DFT results

Crystal, Space group, Case, Method, Remark, Result, experiment
B5N4P, #44, "C on the N site (C(N)) (site 2 of 2), 1 out of 20", r2SCAN meta-GGA, -, lattice parameter a 2.660 angstrom; b 13.60 angstrom; length of lattice vector c 3.842 angstrom; ⟨d⟩ from the doped site to its 4 NNs 1.595 angstrom; change in average atomic volume -0.041 %, -
La2BiTe, #166, -, r2SCAN meta-GGA, -, lattice parameter a 4.661 angstrom; length of lattice vector c 22.72 angstrom; theoretical density 7.159 g/cm3; mean NN distance 3.286 angstrom; shortest interatomic contact 3.281 angstrom, -
Mg4Au3Bi, #166, "Pt on the Au site (Pt(Au)) (8-fold site), Pt doping level: 8.33%", r2SCAN meta-GGA, -, lattice parameter a 4.642 angstrom; length of lattice vector c 25.62 angstrom; ⟨d⟩ from the doped site to its 8 NNs 2.788 angstrom; change in average atomic volume -1.162 %, -
BaIr2In9, #191, "Sn on the In site (Sn(In)) (10-fold site), 1 out of 18", r2SCAN meta-GGA, -, lattice parameter a 8.933 angstrom; length of lattice vector c 4.354 angstrom; ⟨d⟩ from the doped site to its 10 NNs 3.190 angstrom; change in average atomic volume 0.546 %, -
SmRu3B2, #191, -, DFT (PBEsol), -, lattice parameter a 5.517 angstrom; length of lattice vector c 2.946 angstrom, a = 5.514 Å (hexagonal CeCo3B2 type)
chalcopyrite AgAlS2, -, "Fe on the Al site (Fe(Al)), Fe doping level: 10%", HSE06 hybrid DFT, -, lattice parameter a 5.737 angstrom; length of lattice vector c 10.42 angstrom; ⟨d⟩ from the doped site to its 4 NNs 2.286 angstrom; change in average atomic volume 0.144 %, -
LiLa2FeO6, R-3, "Pb substituting for Fe, 1 in 4", r2SCAN meta-GGA, not the ground state, lattice parameter a 5.546 angstrom; length of lattice vector c 13.30 angstrom; ⟨d⟩ from the doped site to its 6 NNs 2.110 angstrom; change in average atomic volume 5.313 %, -
Zn3Mo2O9, #11, -, HSE06 hybrid DFT, -, lattice parameter a 7.837 angstrom; b 7.132 angstrom; length of lattice vector c 8.466 angstrom; lattice angle β of the conventional cell 117.4 °, "a = 7.757, b = 7.132, c = 8.37 Å (diffraction, on the paper's own axes)"
SrZrPdTe3, #11, "Fe on the Pd site (Fe(Pd)), 1 out of 4", r2SCAN meta-GGA, -, lattice parameter a 8.228 angstrom; b 4.176 angstrom; length of lattice vector c 10.42 angstrom; ⟨d⟩ from the doped site to its 8 NNs 2.893 angstrom; change in average atomic volume 0.193 %, -
TiRuO3, P21/m, -, HSE06 hybrid DFT, -, lattice parameter a 5.429 angstrom; b 3.100 angstrom; length of lattice vector c 7.134 angstrom; theoretical density 5.691 g/cm3; mean NN distance 1.993 angstrom; lattice angle β of the conventional cell 106.8 °, -
HfTi5Ga6, #71, -, r2SCAN meta-GGA, -, lattice parameter a 3.995 angstrom; b 7.953 angstrom; length of lattice vector c 12.01 angstrom, -
ZrIr3B4, #176, "C on the B site (C(B)) (6-fold site), 1 out of 16", r2SCAN meta-GGA, -, lattice parameter a 7.583 angstrom; length of lattice vector c 3.536 angstrom; ⟨d⟩ from the doped site to its 6 NNs 2.204 angstrom; change in average atomic volume 0.079 %, -
NbVInC, #164, -, r2SCAN meta-GGA, -, lattice parameter a 3.117 angstrom; length of lattice vector c 13.89 angstrom, -
wurtzite MgSe, #186, "S on the Se site (S(Se)), 1 out of 18", r2SCAN meta-GGA, -, lattice parameter a 4.205 angstrom; length of lattice vector c 6.784 angstrom; ⟨d⟩ from the doped site to its 4 NNs 2.474 angstrom; change in average atomic volume -0.821 %, -
M-YNbO4, -, "La on the Y site (La(Y)), 1 out of 8", r2SCAN meta-GGA, -, lattice parameter a 7.128 angstrom; b 11.06 angstrom; length of lattice vector c 5.113 angstrom; ⟨d⟩ from the doped site to its 8 NNs 2.462 angstrom; change in average atomic volume 1.682 %, -
Nb2Tl5S4Br9, #12, "In on the Tl site (In(Tl)) (6-fold site), 1 out of 10", r2SCAN meta-GGA, -, lattice parameter a 12.54 angstrom; b 16.10 angstrom; length of lattice vector c 7.270 angstrom; ⟨d⟩ from the doped site to its 6 NNs 3.361 angstrom; change in average atomic volume -0.195 %, -
La2Pd3AgP4, C222, -, r2SCAN meta-GGA, -, lattice parameter a 6.170 angstrom; b 6.183 angstrom; length of lattice vector c 9.688 angstrom, -
AgAlSnSe4, #74, "Br on the Se site (Br(Se)) (next to 1 Ag, 2 Al and 1 Sn), 1 out of 16", r2SCAN meta-GGA, -, lattice parameter a 7.736 angstrom; b 7.939 angstrom; length of lattice vector c 11.17 angstrom; ⟨d⟩ from the doped site to its 4 NNs 2.889 angstrom; change in average atomic volume 1.596 %, -
MgVO3, #63, "Ru on the Mg site (Ru(Mg)), 1 out of 6", r2SCAN meta-GGA, -, lattice parameter a 5.268 angstrom; b 9.917 angstrom; length of lattice vector c 5.331 angstrom; ⟨d⟩ from the doped site to its 5 NNs 2.082 angstrom; change in average atomic volume 0.447 %, -
B2 PdAl, -, "Sb on the Pd site (Sb(Pd)), 1 out of 16", r2SCAN meta-GGA, -, lattice parameter a 3.079 angstrom; ⟨d⟩ from the doped site to its 8 NNs 2.822 angstrom; change in average atomic volume 2.708 %, -
GaAlS3, Cmc21, -, r2SCAN+D3(BJ), -, lattice parameter a 3.595 angstrom; b 18.47 angstrom; length of lattice vector c 5.865 angstrom, -
NpAl2, Fd-3m, "Zr substituting for Np, 1 in 8", DFT (PBEsol), -, lattice parameter a 7.627 angstrom; ⟨d⟩ from the doped site to its 16 NNs 3.191 angstrom; change in average atomic volume -0.642 %, -
LaFe5Al7, C2, "Pb substituting for Al (next to 7 Al, 6 Fe and 1 La), 1 in 14", DFT (PBEsol), -, lattice parameter a 10.11 angstrom; b 8.723 angstrom; length of lattice vector c 5.024 angstrom; ⟨d⟩ from the doped site to its 14 NNs 2.914 angstrom; change in average atomic volume 2.700 %, -
Ga5AlPSb5, P1, "As substituting for Sb (site 5 of 5), 1 in 10", r2SCAN meta-GGA, -, lattice parameter a 4.237 angstrom; b 7.345 angstrom; length of lattice vector c 11.18 angstrom; ⟨d⟩ from the doped site to its 4 NNs 2.484 angstrom; change in average atomic volume -2.267 %, -